At the rSCAN level, a neutral Ga vacancy (site 1 of 5) in Ga5AlP6 in P3m1 (48-atom cell) (remark: doubtful: the moment doesn't fit the electron count, so bands are partly filled on this k-mesh) shows a net μ$_{spin}$ per cell of 1.179 μB and a maximum spin magnetic moment on a single atom of 0.235 μB.

At the GGA-PBEsol level, Al$_{Si}$ in TiGeSi in F222 (1 in 12) shows a substitution energy E$_{sub}$ of 0.4 eV.

At the GGA-PBE level, the (11$\bar{2}$0) Si$_3$CGe$_2$ surface in P3m1 (5.4 Å film) shows a density of states within about 0.2 eV of the Fermi energy of 0.398 states/eV per atom.

At the PET-MAD-S 1.6 (machine-learned potential) level, the (001) CrB-type CaSi surface (7.8 Å film) shows a surface formation energy of 0.9 J/m2.

At the rVV10 level, ordered GeS$_{0.25}$Te$_{0.75}$ in Pm shows a V/N of 28 Å^3/atom.

At the MACE-MPA-0 (machine-learned potential) level, CdInAlO$_4$ in R3m (remark: without LO-TO splitting) shows an ω$_{max}$(Γ) of 635 1/cm.

At the MACE-MPA-0+D3(BJ) (machine-learned potential) level, Ga$_{Cd}$ (next to 1 S and 3 Se) in ordered CdS$_{0.5}$Se$_{0.25}$Te$_{0.25}$ in P3m1 (1 in 16) shows a substitution energy E$_{sub}$ of 0.3 eV.

At the PBE0 level, the (100) ScPO$_4$ surface in I$\bar{4}$ (14.3 Å film) shows a calculated VBM–CBM gap of 5.1 eV. As measured, bulk ScPO4 (I41/amd) has an optical gap of 7.0 eV (single crystal, excitonic).

At the HSE level, Cd$_{Ga}$ (next to 1 Ga and 3 Se) in ordered In$_{0.5}$Ga$_{0.5}$S$_{0.25}$Se$_{0.75}$ in P3m1 (25% Cd) shows a calculated widest band gap in the vicinity of the Fermi level of 0.691 eV and a calculated highest occupied to lowest unoccupied eigenvalue gap of 0.000 eV.

According to HSE, Se$_{S}$ in ZrSiS in P4/nmm (1 in 8) has a calculated highest occupied to lowest unoccupied eigenvalue gap of 0.000 eV.

At the PBE+D3(BJ) level, the (001) MgCuAl$_2$ surface in Cmcm (10.7 Å film) shows a workfunction of 4.3 eV.

At the GGA-PBE level, Bi3Y2LuO9 in P31m shows a mass density of 8.485 g/cm3, a mean nearest-neighbour (NN) spacing of 2.306 Å, a lattice parameter a of 6.488 Å, a c-axis length of 6.033 Å, an average bond length from Y to its 7 closest atoms of 2.397 Å and an average bond length from Lu to its 7 closest atoms of 2.346 Å.

According to GGA-PBEsol, a thin film exposing the (110) face of Nb (about 12 Å thick, with Ta for the outermost Nb) has a calculated VBM–CBM gap of 0.0 eV.

At the SCAN level, TiW$_2$MoSe$_4$Te$_3$S in Pm (remark: doubtful: it includes the strain energy of another functional's geometry) shows a formation energy referenced to the Pm phases of W$_3$MoSe$_4$Te$_3$S and Ti$_3$MoSe$_4$Te$_3$S of 20.57 meV/atom.

At the PET-OMat-S (machine-learned potential) level, Ag$_3$CuSn$_2$ in Immm shows a K$_0$ of 71 GPa.

At the LDA level, a sheet of rhombohedral Bi2Se3 in R-3m (1 layer) (remark: doubtful: it includes the strain energy of another functional's geometry) shows a heat of formation of -0.3 eV atom⁻¹.

At the LDA level, a sheet of AlCl3 shows an ionization energy of 8.1 eV.

At the MACE-MPA-0 (machine-learned potential) level, the (001) scheelite-type CaMoO$_4$ surface in I4$_1$/a (5.7 Å film) shows a surface formation energy of 0.5 J/m2.

At the GGA-PBEsol level, MgCdCuO$_3$ in Cm shows a heat of formation of -1.3 eV atom⁻¹.

At the GGA-PBE level, Fe3Pd in Cmmm shows a lattice parameter a of 3.023 Å, a length of lattice vector b of 4.196 Å, a c-axis length of 8.150 Å, a mass density of 8.800 g/cm3, a mean nearest-neighbour (NN) spacing of 2.487 Å and a shortest interatomic distance of 2.455 Å.

According to GGA-PBE, Fe2CoNi3 in C2 has a heat of formation of 0.0 eV atom⁻¹.

According to SevenNet-l3i5+D3(BJ) (machine-learned potential), a two-dimensional crystal of ordered InTe$_{0.5}$Se$_{0.5}$ in P6$_3$mc (2 layers) has a cleavage energy of 0.3 J/m2.

At the HSE level, the (010) ordered MgS$_{0.6}$Se$_{0.4}$ surface in Cm (4.1 Å film) shows a calculated VBM–CBM gap of 4.3 eV.

At the PET-MAD-S 1.6 (machine-learned potential) level, Bi$_{Si}$ in cubic SrSi$_2$ (1 in 16) shows a substitution energy E$_{sub}$ of 0.7 eV.

At the GGA-PBE level, HfTi$_3$S$_7$O in Amm2 (remark: doubtful: the cell and its end members may not have kept one structure) shows a formation energy referenced to the Cmmm phases of HfTi$_3$O$_8$ and HfTi$_3$S$_8$ of 56.48 meV/atom.

According to GGA-PBEsol, neutral V$_{S}$ (site 2 of 2) in a sheet of ordered AlTe$_{0.25}$Se$_{0.25}$S$_{0.5}$ (32-atom cell, from the pure elements) has a formation energy E$_f$ of 3.0 eV.

At the GGA-PBEsol level, the (010) NiSi surface in Pmmn (16.4 Å film) shows a density of states within about 0.2 eV of the Fermi energy of 0.305 states/eV per atom.

At the GGA-PBE level, As$_{Sn}$ in NbSnS$_2$ in P6$_3$/mmc (1 in 8) shows a density of states within about 0.4 eV of the Fermi energy of 0.326 states/eV per atom.

At the GGA-PBE level, anatase HfO2 in I41/amd shows a V/N of 14 Å^3/atom. As measured, HfO2 (P21/c) has a volume of 11.53 Å³/atom (diffraction).

At the RPBE level, neutral V$_{C}$ in Ge$_7$C in P$\bar{4}$3m (32-atom cell, C-rich) (remark: doubtful: it includes the strain energy of another functional's geometry) shows a formation energy E$_f$ of -0.7 eV.

According to GGA-PBE, a two-dimensional crystal of HfSnS$_4$ has a conduction band minimum below the vacuum level of 6.6 eV.

At the r²SCAN level, Ge$_{P}$ in paraelectric CsH$_2$PO$_4$ (1 in 4) shows a net μ$_{spin}$ per cell of 1 μB and a maximum spin magnetic moment on a single atom of 0.338 μB.